Simulation summary

ordered Hf<sub>0.25</sub>Zr<sub>0.75</sub>C (C2/m, No. 12), -3% biaxial strain in the (010) plane | SCAN | electronic DOS in a window of about ±0.2 eV centered on the Fermi energy: 0.128 states/eV per atom
Se<sub>5</sub>Te (P1, No. 1) | DFT (PBEsol) (remark: doubtful) | static dielectric constant: 40.2
Ge<sub>3</sub>Pd<sub>5</sub>Pt (Amm2, No. 38), +1.5% biaxial strain in the (001) plane | PET-OMAD-S (machine-learned potential) | volume per atom: 15.0 Å^3/atom
A7 elemental antimony | RPBE | Γ-point frequency of the computational cell's topmost phonon branch: 150.2 1/cm
platinum ditelluride, nanosheet, +4% biaxial strain in its plane | HSE06@PBE | electron affinity χ: 4.13 eV
face-centered cubic platinum | DFT (PBE) | volume per atom: 15.6 Å^3/atom [experiment: volume 15.08 Å³/atom (diffraction)]
LiNbO3-type magnesium metasilicate | DFT (PBE) | electron band mass: 0.43 m_0
δ′-niobium mononitride (P6<sub>3</sub>/mmc, No. 194) | optB88-vdW (remark: doubtful: it includes the strain energy of another functional's geometry) | formation enthalpy: -1.33 eV per atom [experiment: NbN (phase not stated): formation enthalpy -246.86 kJ/mol (298 K)]
ordered Ga<sub>0.25</sub>Al<sub>0.75</sub> (C2/m, No. 12), +3% biaxial strain in the (001) plane | DFT (PBE) | electronic DOS in a window of about ±0.2 eV centered on the Fermi energy: 0.399 states/eV per atom | energy difference ΔE with respect to the unstrained lattice: 9.990 meV atom⁻¹ | ⟨σ<sub>∥</sub>⟩ (tension positive): 3.011 GPa
ordered MoS<sub>1.5</sub>Te<sub>0.5</sub>, nanosheet | DFT (PBEsol) | electron affinity χ: 3.90 eV
GeSiTiZr (Pmm2, No. 25) | LAK (remark: doubtful: it includes the strain energy of another functional's geometry) | formation enthalpy: -0.40 eV per atom
O<sub>6</sub>Sr<sub>2</sub>TiZr (I4/m, No. 87) | SevenNet-l3i5 (machine-learned potential) | volume per atom: 13.3 Å^3/atom
hcp elemental iron, -1.5% uniaxial strain along [11-20] | EAM (force field) (remark: without LO-TO splitting) | highest optical phonon frequency at Γ: 221 1/cm
hexagonal lanthanum(III) oxide (P-3m1, No. 164), +0.75% biaxial strain in the (10-10) plane | DFT (PBEsol) | static dielectric constant: 26.9 [experiment: unstrained La2O3 (P-3m1): static permittivity 30 (approximate)]
Se<sub>6</sub>SnTiZr, nanosheet | DFT (PBE) | IP: 5.69 eV
PS<sub>3</sub>Ti (C2/m, No. 12) | rev-vdW-DF2 | electronic DOS in a window of about ±0.2 eV centered on the Fermi energy: 0.592 states/eV per atom